formula & symmetry & system & functional & remark & result & measured \\
\hline
Cu4SiCO6 & C2 & at 2 GPa & RPBE & - & theoretical minimum direct band gap 1.498 eV & - \\
Sc$_2$Cl$_3$Br$_3$ & R3, no. 146 & - & PBE+D3(BJ) & - & length of lattice vector a 6.513 Å; c-axis lattice parameter 18.26 Å; density 3.237 g/cc; average nearest-neighbor distance ⟨d$_{NN}$⟩ 2.551 Å & - \\
ZnSiPAs & R3m, no. 160 & - & PET-OMat-S (machine-learned potential) & - & G$_H$ 25.77 GPa; modulus of elasticity (Hill average) 68.62 GPa; single-crystal elastic constant C11 99.00 GPa; single-crystal elastic constant C12 66.21 GPa; single-crystal elastic constant C13 34.92 GPa; single-crystal elastic constant C33 140.4 GPa & - \\
Sr$_2$FeO$_3$Cl & P4/nmm, no. 129 & without spin polarization & DFT-PBE & - & theoretical band gap 0.0 eV & - \\
IrSi & P2$_1$3, no. 198 & - & DFT (r2SCAN) & - & bulk modulus 269 GPa & - \\
Fe & Fm-3m & - & DFT-PBEsol & doubtful & atomic volume 10 Å3/atom & Fe (Im-3m): volume 11.76 Å³/atom (298 K, diffraction) \\
PbGeBr$_4$ & C2/m, no. 12 & - & DFT-PBEsol & doubtful & effective mass of electrons 0.37 m_e & - \\
AsTaF$_8$ & Cmmm, no. 65 & at 1.5 gigapascals & PBE+D3(BJ) & - & atomic volume 14 Å3/atom & - \\